First-principles data

Compound & Symmetry & System & measured & Functional & Remark & Result \\
\hline
orthorhombic HfZr$_{2}$TiO$_{8}$ & Cmm2 & -1.5% biaxial strain in the (001) plane & - & DFT-HSE06 & - & calculated energy gap 4.30 eV \\
tetragonal hafnium titanate & P-4m2 & - & HfTiO4 (Pbcn): density 7.21 g/cm³ & DFT-PBE & - & unit-cell edge length a 3.499 Å; unit cell dimension c 5.255 Å; density 7.493 g/cm^3; mean nearest-neighbour distance 1.980 Å \\
cubic Na$_{3}$LiBr$_{4}$ & P-43m & - & - & DFT (LDA) & - & reciprocal of the direction-averaged inverse hole effective mass 1.486 m_0 \\
tetragonal Ba$_{2}$HfPbO$_{6}$ & I4/m & - & - & DFT-r2SCAN & - & CBM effective mass 0.39 m_0 \\
cubic SnSi$_{3}$C$_{4}$ & P-43m & +1.6% uniaxial strain along [111], other dimensions held & - & DFT-PBE & - & reciprocal of the direction-averaged inverse hole effective mass 0.616 m_0; strain energy 3.973 meV/atom; stress along the uniaxial loading direction (positive for tension) 6.693 GPa \\
Ti2NbVN4 & C2/m & +2.4% biaxial strain in the (001) plane & - & DFT-PBEsol & - & unit-cell edge length a 10.16 Å; b-axis length 3.059 Å; unit cell dimension c 5.084 Å; density 6.305 g/cm^3; mean nearest-neighbour distance 2.068 Å; shortest bond length from Ti to its first coordination sphere 2.026 Å \\
rhombohedral Cs$_{2}$CdSeSO$_{6}$ & R-3m & R-3m order with 100% unlike pairs & - & MACE-MPA-0+D3(BJ) (machine-learned potential) & - & atomic volume 18.6 Å³ per atom \\
trigonal MgSnO$_{2}$ & P3m1 & - & - & DFT-PBE & - & calculated direct gap E$_{g}$,dir 0.992 eV \\
orthorhombic HfTiN$_{2}$ & Pmmn & - & - & DFT-PBE & - & DOS near E$_{F}$ (about ±0.2 eV) 0.378 states/eV per atom \\
rhombohedral IrAl$_{3}$ & R-3m & -1.6% uniaxial strain along [1-100] & - & vdW-DF-cx & - & atomic volume 15.2 Å³ per atom \\
hexagonal tungsten dinitride & P-6m2 & +2% uniaxial strain along [1-100], other dimensions held & - & DFT-HSE06 & - & calculated energy gap 1.59 eV \\
Pb2HfSnO6 & Pmm2 & - & - & DFT-PBE & - & calculated energy gap 2.23 eV \\
cubic gallium arsenide & - & - & band gap 1.42 eV (300 K, bulk) & mBJ & - & calculated energy gap 1.21 eV \\
orthorhombic TiTa$_{2}$NbO$_{8}$ & Pmmm & - & - & PET-OMat-S (machine-learned potential) & - & bulk modulus B 218 GPa \\
tetragonal MnFe$_{2}$Pd$_{9}$ & P4/mmm & on the lattice of MnFe2Ni9 & - & AM05 & - & DOS near E$_{F}$ (about ±0.4 eV) 0.913 states/eV per atom; spin polarisation of the electronic states near the Fermi level -17.78 %; largest single-site spin moment (m$_{max}$) 3.340 Bohr magnetons \\
Ni2AuAlSb2 & #160 & biaxially strained by -3.6% in the (0001) plane & - & DFT-PBEsol & - & lattice strain Δd/d$_{0}$ of the (0001) planes 4.802 % \\
CsLiCuF4 & P4/mmm & - & - & rVV10 & - & atomic volume 16.0 Å³ per atom \\
trigonal Sn$_{7}$Si & P3m1 & - & - & DFT-PBE & - & modulus of rigidity (Hill average) 21.64 GPa; isotropic Young's modulus in the Voigt–Reuss–Hill (VRH) scheme 54.83 GPa; second-order elastic constant C$_{11}$ 69.23 GPa; second-order elastic constant C$_{12}$ 27.39 GPa; second-order elastic constant C$_{13}$ 19.94 GPa; second-order elastic constant C$_{33}$ 79.62 GPa \\
orthorhombic CsPbBr3 & Pnma & - & volume 39.83 Å³/atom (diffraction) & DFT (LDA) & doubtful: it relaxed to a cell whose proportions differ from the given one's by over 8% & atomic volume 36.1 Å³ per atom \\
tetragonal Ti$_{2}$Ru$_{3}$RhAl$_{2}$ & P4/mmm & -2% biaxial strain in the (001) plane & - & DFT-r2SCAN & doubtful & strain energy 17.56 meV/atom \\
L12 Pt$_{3}$Fe & Pm-3m & - & - & DFT-PBE & not the ground state & second-order elastic constant C$_{11}$ 307.3 GPa; second-order elastic constant C$_{12}$ 192.9 GPa; second-order elastic constant C$_{44}$ 117.2 GPa; Voigt-Reuss-Hill Poisson ratio ν$_{VRH}$ 0.331; speed of sound (longitudinal, polycrystalline) 4.429 km s⁻¹; aggregate shear-wave velocity V$_{S}$ 2.225 km s⁻¹ \\
CuPt-ordered In$_{2}$PAs & R3m & +2% biaxial strain in the (0001) plane, other dimensions held & - & GFN1-xTB (tight binding) & - & strain energy 8.886 meV/atom; average in-plane stress (σ$_{xx}$ + σ$_{yy}$)/2 (tensile > 0) 2.503 GPa \\
monoclinic GeSiO$_{4}$ & P2$_{1}$/c & -1.2% biaxial strain in the (010) plane & - & DFT-PBE & - & unit-cell edge length a 5.109 Å; b-axis length 4.425 Å; unit cell dimension c 5.108 Å; density 5.200 g/cm^3; mean nearest-neighbour distance 1.785 Å; shortest bond length from Si to its first coordination sphere 1.756 Å \\
trigonal platinum diantimonide & P-3m1 & - & PtSb2 (Pa-3): volume 22.28 Å³/atom (diffraction) & r²SCAN+D3(BJ) & - & atomic volume 23.2 Å³ per atom \\
Nb$_{7}$Co$_{6}$ mu phase & - & -1.5% biaxial strain in the (0001) plane & - & PET-OMat-S (machine-learned potential) & - & strain energy 6.247 meV/atom; average in-plane stress (σ$_{xx}$ + σ$_{yy}$)/2 (tensile > 0) -4.812 GPa \\
cubic titanium disilicide & Fm-3m & - & - & DFT-PBEsol & - & DOS at E$_{F}$ 1.250 states/eV per atom; ⟨v$_{F}$⟩ 3.139 10⁵ m/s \\
monoclinic ZrSi$_{2}$Ge$_{3}$ & Cm & - & - & PET-OMAD-S (machine-learned potential) & - & min. optical phonon freq. at Γ (imag. as negative) 53.65 cm^-1 \\
Mo4AlSe8 & F-43m & - & - & DFT-PBE & - & DOS near E$_{F}$ (about ±0.4 eV) 0.376 states/eV per atom; spin polarisation of the electronic states near the Fermi level -26.40 %; largest single-site spin moment (m$_{max}$) 0.205 Bohr magnetons \\
hcp silicon & P6$_{3}$/mmc & - & - & SCC-DFTB (tight binding) & - & DOS near E$_{F}$ (about ±0.4 eV) 0.462 states/eV per atom \\
2H-aluminum nitride & - & -1% uniaxial strain along [0001] & - & MEAM (force field) & - & strain energy 0.772 meV/atom; stress along the uniaxial loading direction (positive for tension) -2.330 GPa \\
LaRu3GeSi & P-6c2 & - & - & DFT-PBE & - & calculated energy gap 0.00 eV \\
theta-alumina & - & +1% uniaxial strain along [001] & unstrained Al2O3 (phase not stated): static permittivity 9.8 (ceramic) & DFT-PBEsol & - & total (electronic + ionic) dielectric constant 8.9 \\